Calculated properties

## zinc-blende GaP, neutral P-on-Ga antisite defect, 32-atom host supercell
HSE06+D3(BJ) results
calculated largest energy gap near the Fermi level: 0.877 eV
calculated E_gap (HOMO-LUMO): 0.632 eV
experiment: GaP (F-43m): band gap = 2.25 eV (p-type)

## In2GaAs3 (space group #8)
HSE results
calculated largest energy gap near the Fermi level: 0.688 eV
calculated E_gap (HOMO-LUMO): 0.688 eV

## Ta3VO10 (space group #38), Ta-site Mo (site 3 of 3), on 1 of 9 sublattice sites
GGA-PBE results
calculated largest energy gap near the Fermi level: 1.955 eV
calculated E_gap (HOMO-LUMO): 0.353 eV

## GeSi3O8 (space group Cmmm), N substituting for O (site 3 of 3), 1 in 32
HSE results
calculated largest energy gap near the Fermi level: 3.150 eV
calculated E_gap (HOMO-LUMO): 2.788 eV
total spin magnetic moment of the cell: 1 μB
largest atomic spin magnetic moment: 0.613 μB

## 6H-ZnS, S-site As (site 2 of 3), on 1 of 18 sublattice sites
r²SCAN+D3(BJ) results
calculated largest energy gap near the Fermi level: 2.302 eV
calculated E_gap (HOMO-LUMO): 0.000 eV
experiment: undoped ZnS (6H, P63mc): band gap = 3.84 eV

## ordered Ge1.5Si1.5N4 (space group #146), Si-site Hf, on 1 of 6 sublattice sites
GGA-PBE results
calculated largest energy gap near the Fermi level: 2.385 eV
calculated E_gap (HOMO-LUMO): 2.385 eV

## Si4C2SnGe (space group Pm)
HSEsol results
calculated largest energy gap near the Fermi level: 0.714 eV
calculated E_gap (HOMO-LUMO): 0.714 eV

## CuAlCr4S8 (space group #119)
HSE results
calculated largest energy gap near the Fermi level: 1.535 eV
calculated E_gap (HOMO-LUMO): 1.535 eV
largest atomic spin magnetic moment: 2.830 μB
experiment: CuAlCr4S8 (orthorhombic distorted breathing pyrochlore, Imm2): ordered moment = 2.2 μB (for Cr, 2 K, powder neutron diffraction)